Computed values

## GaAlPSb (space group P3m1, trigonal)
DFT (PBE) results
a-axis lattice constant: 4.121 angstrom
c-axis lattice parameter: 6.821 angstrom
ρ: 4.128 g/cm3
mean nearest-neighbor separation: 2.469 angstrom

## SnGe₂O₆ (space group C2/c, monoclinic), +0.5% biaxial strain parallel to (001)
DFT (PBEsol) results
a-axis lattice constant: 10.10 angstrom
b-axis lattice constant: 9.083 angstrom
c-axis lattice parameter: 5.609 angstrom
ρ: 4.934 g/cm3
mean nearest-neighbor separation: 1.781 angstrom
minimum first-shell distance around Sn: 1.993 angstrom

## V₂S₂O₁₁ (space group C2/c, monoclinic)
PBE+U results
a-axis lattice constant: 15.33 angstrom
b-axis lattice constant: 5.499 angstrom
c-axis lattice parameter: 10.19 angstrom
lattice angle β of the conventional cell: 108.6 °

## B20 CoGe, under 6 GPa
DFT (r2SCAN) results
a-axis lattice constant: 4.532 angstrom
ρ: 9.391 g/cm3
mean nearest-neighbor separation: 2.347 angstrom
minimum first-shell distance around Co: 2.347 angstrom
distance from Co to its farthest first-shell neighbor: 2.781 angstrom
(V − V0)/V0: -3.055 %
measured: CoGe (Ni3Sn4 type, C2/m) at ambient pressure: density 8.24 g/cm³ (pycnometric); CoGe (cubic B20 (FeSi type), P213) at ambient pressure: a = 4.631 Å (powder, earlier published value)